First-principles data

When a sheet of BP is calculated with HSE06@PBE, the computed E_gap is 1.36 eV.
When normal spinel manganese gallate is calculated with DFT-PBEsol (remark: not the ground state), the ρ_calc is 5.702 g/cm^3, the mean nearest-neighbour (NN) spacing is 2.008 angstrom, the unit cell dimension a is 8.443 angstrom and the mean bond length between the Ga site and its 6 nearest neighbours is 2.006 angstrom. When it is measured, a = 8.461 Å (spinel, slightly oxidised sample, light yellow-brown).
When NbTaS₅ [P2₁/m, no. 11] is calculated with DFT (r2SCAN), the atomic volume is 29.0 Å3/atom.
We ran DFT-PBE on TiNbO₄ [Pc, no. 7] and found that its largest atomic spin magnetic moment is 0.417 μB.
When NiPtCu₂ [Cmmm, no. 65] is calculated with DFT-PBE, the net magnetization is 0.07 μ_B/atom.
We ran SCAN on ZnCoNiSi [F-43m, no. 216] (at 6 GPa) and found that its atomic volume is 10.8 Å3/atom.
When RuWO₄ [Cmmm, no. 65] (ε_biax = -0.75% in the (100) plane) is calculated with DFT-PBEsol, the maximum first-shell bond length around oxygen is 2.011 angstrom and the perpendicular strain ε⊥ along the (100) normal is 0.283 %.
We ran PW91 on half-Heusler ScNiBi [F-43m] and found that its computed minimum vertical band gap is 0.910 eV.
We ran DFT-PBEsol on SnMg₂GeO₆ [R3, no. 146] (remark: without LO-TO splitting) and found that its highest Γ-point phonon frequency is 650 cm-1.
We ran DFT-PBEsol on Cs₂IBr [P4/mmm, no. 123] and found that its lowest q = 0 optical phonon frequency ν_opt (minus sign if imaginary) is 37.33 cm-1, its average electronic part of the relative permittivity is 3.354, its zero-frequency electronic refractive index (directional average) is 1.831 and its ne − no is -0.005.
When wurtzite cadmium selenide (ε_biax = -1.6% in the (11-20) plane) is calculated with PET-OMAD-S (machine-learned potential), the atomic volume is 27.8 Å3/atom. As measured, unstrained CdSe (P63mc) has a volume of 28.05 Å³/atom (diffraction).
We ran DFT (LDA) on CuInGeS4 [I-4] (-2.4% biaxial strain in the (001) plane) and found that its atomic volume is 20.5 Å3/atom.
When Ru2Rh [C2/c] (-2.4% uniaxial strain along [001]) is calculated with DFT (r2SCAN), the unit cell dimension a is 8.097 angstrom, the cell length b is 4.715 angstrom, the length of lattice vector c is 4.954 angstrom, the ρ_calc is 12.53 g/cm^3, the mean nearest-neighbour (NN) spacing is 2.600 angstrom and the shortest Ru nearest-neighbour distance is 2.599 angstrom.
When CuTaO3 [R-3c] (at 4 GPa) is calculated with r2SCAN+rVV10+SOC, the atomic volume is 10.7 Å3/atom.
We ran MACE-MPA-0 (machine-learned potential) on AlScN₂ [P4/mmm, no. 123] (ε_biax = +1.6% in the (110) plane) and found that its lowest q = 0 optical phonon frequency ν_opt (minus sign if imaginary) is -119.9 cm-1.
We ran PET-OMat-S (machine-learned potential) on a nanosheet of cadmium bromide (both in-plane lattice constants changed by -0.75%) (remark: without LO-TO splitting) and found that its highest Γ-point phonon frequency is 170 cm-1.
When Mo₂WSi₆ [C222, no. 21] is calculated with hybrid DFT (HSE06), the computed E_gap is 0.41 eV.
We ran PBE+D3(BJ) on WMo3S8 [P-6m2] and found that its harmonic average of the effective mass of holes over crystal directions is 0.722 m_0.
We ran DFT (LDA) on NbTaC₂ [P4/mmm, no. 123] (cell parameters taken from TaNbN₂) and found that its density of states within about 0.2 eV of the Fermi energy is 0.327 states/eV per atom.
When trirutile-type lithium hexafluorotitanate is calculated with hybrid DFT (HSE06), the computed minimum vertical band gap is 6.697 eV.
We ran DFT (r2SCAN) on Sc2AlN3 [P-3m1] (-0.8% uniaxial strain along [0001]) and found that its computed E_gap is 0.73 eV.
We ran PET-OMAD-S (machine-learned potential) on In₃PAs₂ [Imm2, no. 44] and found that its lowest q = 0 optical phonon frequency ν_opt (minus sign if imaginary) is 52.46 cm-1.
We ran DFT-PBE on Hf3ZrO8 [Amm2] (+0.75% biaxial strain in the (001) plane) and found that its unit cell dimension a is 3.625 angstrom, its cell length b is 7.246 angstrom, its length of lattice vector c is 10.45 angstrom, its ρ_calc is 9.129 g/cm^3, its mean nearest-neighbour (NN) spacing is 2.074 angstrom and its shortest Hf nearest-neighbour distance is 2.069 angstrom.
When manganese [Im-3m, no. 229] is calculated with DFT (r2SCAN), the net magnetization is 1.14 μ_B/atom.
When WTiO₄ [Cmmm, no. 65] (ε_biax = +1.2% in the (001) plane) is calculated with DFT (r2SCAN), the density of states within about 0.2 eV of the Fermi energy is 0.615 states/eV per atom.
We ran PBE+D3(BJ) on InAuS₃ [C2/c, no. 15] and found that its conduction-band effective mass is 0.51 m_0.
We ran DFT-PBEsol on GeSi4C5 [I-4] (-3% uniaxial strain along [110], other dimensions held) and found that its conduction-band effective mass is 0.30 m_0.
We ran DFT (r2SCAN) on SrLi₄Se₂Br₂ [P4/mmm, no. 123] and found that its conduction-band effective mass is 0.65 m_0.
We ran PET-OMAD-S (machine-learned potential) on Pb₃Si₅ [Amm2, no. 38] (shear strain of +1.2% between the [001] and [010] directions) and found that its E(ε) − E(0) is 0.172 meV/atom and its shear stress τ is 0.233 GPa.
When AlGa2P2As [Imm2] is calculated with GFN1-xTB (tight binding), the Hill shear modulus is 35.24 GPa and the VRH Young's modulus is 89.47 GPa.
When Ba4GeBr4 [P-43m] is calculated with DFT-PBE (remark: without LO-TO splitting), the highest Γ-point phonon frequency is 144 cm-1.
When HfTiGe2 [Pmma] (+1.5% biaxial strain in the (001) plane) is calculated with LAK, the density of states within about 0.2 eV of the Fermi energy is 0.464 states/eV per atom.